Calculated properties

With PBE, we obtain for a nanosheet of FeSe (remark: doubtful) a lowest optical phonon at the zone centre (negative if imaginary) of 143.3 cm⁻¹.
With PBEsol, we obtain for 3C-SiC (space group F-43m) (-1% biaxial strain in the (111) plane) (remark: without LO-TO splitting) a highest zone-center phonon of 807 cm-1. In the lab, unstrained SiC (3C (zinc blende), F-43m) shows a highest zone-centre phonon of 797.5 cm⁻¹ (292 K, FTIR reflectance).
Calculations on TiSiO₄ (space group #5) with PBEsol yield a density of 2.070 g/cm³, a mean distance to the nearest neighbour of 1.694 Å, a lattice constant a of 9.169 Å, a lattice constant b of 5.295 Å, a lattice constant c of 9.250 Å and a β of the conventional cell of 90.47 °.
With PBEsol, we obtain for Cd₃SSe₂ (space group #146) ((0001) in-plane biaxial strain of +1%) an electron effective mass of 0.07 m_e.
Calculations on Mg₂SnSiO₆ (space group #146) (+1.2% [0001] uniaxial strain) with rigid-ion Morse (force field) yield a volume of 10.4 Å³/atom.
With PBE, we obtain for HgZnTe2 (space group R3m) (-1.2% biaxial strain in the (0001) plane) an energy relative to the unstrained cell of 1.969 meV/atom and a mean in-plane stress, positive in tension of -0.868 GPa.
Calculations on In2Ga5P7 (space group R3m) (+1.5% uniaxial strain along [1-100]) with PBEsol yield a volume of 21.7 Å³/atom.
With LDA, we obtain for Ta₂SSe₃ (space group #156) (remark: doubtful: it includes the strain energy of another functional's geometry) a formation energy of -0.93 eV/atom.
Calculations on PtAu (space group #187) ((0001) in-plane biaxial strain of +0.75%) with PBEsol (remark: without LO-TO splitting) yield a highest zone-center phonon of 167 cm-1.
Calculations on GdLaPd₄ (space group #216) (+2% equibiaxial strain in (001), other strain components zero) with PET-OMat-S (machine-learned potential) yield an energy relative to the unstrained cell of 10.82 meV/atom and a mean in-plane stress, positive in tension of 4.091 GPa.
Calculations on GeSe₂ (space group #164) with PBE yield a density of states within about 0.2 eV of the Fermi level of 0.283 states/eV per atom and a mean Fermi velocity of 3.316 10⁵ m/s.
With PBE+D3(BJ), we obtain for HfTaS₂Se₂ (space group #6) ((100) in-plane biaxial strain of -1.5%) a longest distance from Se to its first shell of neighbours of 2.647 Å and a strain normal to the (100) plane of 0.532 %.